First-principles data

Q: What does DFT-PBEsol give for TiMo (Cmmm) (+2.25% shear strain between [100] and [010]) (remark: without LO-TO splitting)?
A: The top optical phonon is 236 cm-1.

Task: estimate the DFT-PBEsol result for t-zirconia (external pressure of 6 GPa).
Answer: change in volume -2.926 %

Task: estimate the PBEsol+D3(BJ)+SOC result for ordered AlAs0.5Sb0.5 (P-4m2, #115).
Answer: bulk modulus 66 GPa

Q: What does DFT-PBE give for ordered Si2.5Ge0.5N4 (Pm, #6) (+1.5% isotropic strain within the (001) plane)?
A: The calculated smallest direct gap is 3.933 eV.

Task: estimate the DFT (LDA) result for HfNbC2 (P4/mmm).
Answer: volume 11 Å³/atom

Q: What does DFT-r2SCAN give for ZrW2TiSi4 (Pmm2, #25) (+0.5% isotropic strain within the (100) plane)?
A: The density of states within about 0.2 eV of the Fermi level is 0.385 states/eV per atom.

Q: What does DFT-PBE give for RbKNiAs2 (Cmcm)?
A: The energy of formation is -0.4 eV/atom.

Q: What does DFT-PBEsol give for Y2InGaO6 (P-6m2, #187) (external pressure of 4 GPa)?
A: The calculated smallest direct gap is 2.816 eV.

Q: What does CHGNet 0.3.0 (machine-learned potential) give for antifluorite rubidium sulfide?
A: The shear modulus (Hill average) is 4.47 GPa, the Young's modulus (Hill average) is 12.09 GPa, the elastic constant C11 is 24.46 GPa, the elastic constant C12 is 8.28 GPa, the elastic constant C44 is 2.94 GPa and the Poisson's ratio (Hill average) is 0.353.

Q: What does PET-OMat-S (machine-learned potential) give for Co4NiSi10 (C2/m) (-2.4% uniaxial strain along [010])?
A: The volume is 13 Å³/atom.

Task: estimate the DFT-PBEsol result for alpha-aluminum arsenate (at the lattice parameters of AlPO4).
Answer: static permittivity 5

Task: estimate the HSE06@PBE result for a 2D slab of CaSnO2 (in-plane ε_xx = ε_yy = -0.8%).
Answer: ionization energy 4.4 eV

Task: estimate the DFT-PBE result for K2Al2SO3 (R-3m, #166).
Answer: energy of formation -2.1 eV/atom

Q: What does DFT-r2SCAN give for Pb2AlTaO6 (P4/mmm)?
A: The hole mass (harmonic mean over directions) is 0.503 m_e, the shear modulus (Hill average) is 118.0 GPa, the Young's modulus (Hill average) is 295.5 GPa, the elastic constant C11 is 377.2 GPa and the elastic constant C12 is 116.3 GPa.

Task: estimate the PET-OMat-S (machine-learned potential) result for PbVO4 (I41/amd, #141).
Answer: volume 15 Å³/atom

Task: estimate the DFT-r2SCAN result for TiSn3S4Te4 (C2/m).
Answer: shortest distance from S to its first shell of neighbours 2.442 Å and longest distance from S to its first shell of neighbours 2.646 Å

Q: What does PBE0@PBE give for elpasolite CLLC (Fm-3m, #225)?
A: The calculated smallest direct gap is 7.333 eV.

Q: What does DFT-PBEsol give for NbO2 (niobium dioxide) (P42/mnm, #136) (at the lattice parameters of VO2)?
A: The mean distance to the nearest neighbour is 1.870 Å and the mean distance from the Nb site to its 6 nearest neighbours is 1.916 Å.

Q: What does DFT-PBEsol give for ZrMoMn2Ru4 (R-3m, #166) (+0.75% isotropic strain within the (0001) plane)?
A: The volume is 15 Å³/atom.

Q: What does DFT-HSE06 give for Sc2GaAlO6 (R3, #146)?
A: The calculated smallest direct gap is 6.511 eV.

Q: What does AM05 give for SrBaRu2O6 (Fm-3m, #225) (remark: doubtful)?
A: The volume is 12 Å³/atom.

Experiment gives HfO2 (P21/c) a volume of 11.53 Å³/atom (diffraction).
Task: estimate the DFT-PBE result for o-hafnium oxide (Pca21, #29).
Answer: volume 11 Å³/atom

Q: What does DFT-HSE06 give for Cd2Hg2S2TeSe (Pm, #6) (+1.6% [001] uniaxial strain) (remark: doubtful: the step to a band edge, which was taken from another method's bands, may not hold here)?
A: The calculated band gap is 0.0 eV.

As measured, Ba2PbO4 (I4/mmm) has a band gap of 1.45 eV (powder, diffuse reflectance).
Q: What does DFT-HSE06 give for Ruddlesden-Popper barium orthoplumbate (I4/mmm, #139)?
A: The calculated band gap is 2.3 eV.

Q: What does HSE06@PBE give for Mg7ZnO8 (P2/m)?
A: The calculated band gap is 5.5 eV.

Measurements on LaNbO4 (C2/c) find a volume of 13.85 Å³/atom (diffraction).
Q: What does DFT-PBEsol give for LaNbO4 (lanthanum niobate) (P-4m2, #115)?
A: The volume is 12 Å³/atom.

Q: What does DFT-PBE give for ordered Si0.5Ge0.375Sn0.125 (Cm, #8) (+2.4% [010] uniaxial strain)?
A: The longest distance from Ge to its first shell of neighbours is 2.610 Å and the mean transverse strain is -0.478 %.

Task: estimate the PET-OMat-S (machine-learned potential) result for LiMgPtSn (F-43m, #216).
Answer: lowest optical phonon at the zone centre (negative if imaginary) 112.8 cm⁻¹

Task: estimate the vdW-DF-cx result for Li4Ga4SSe7 (P3m1, #156) (remark: doubtful: it includes the strain energy of another functional's geometry).
Answer: energy of formation -0.5 eV/atom

Q: What does PET-OMat-S (machine-learned potential) give for CaRh2 (Fd-3m) (at 10 GPa)?
A: The volume is 17 Å³/atom.

Task: estimate the DFT (LDA) result for Rb2TaNbO6 (P4/mmm, #123) (remark: without LO-TO splitting).
Answer: top optical phonon 792 cm-1

Task: estimate the DFT-r2SCAN result for W2NbCrN4 (P3m1, #156) (+1% isotropic strain within the (0001) plane).
Answer: lattice constant a 2.869 Å, lattice constant c 22.34 Å, density 11.86 g/cm³, mean distance to the nearest neighbour 2.139 Å, shortest distance from W to its first shell of neighbours 2.125 Å and longest distance from W to its first shell of neighbours 2.270 Å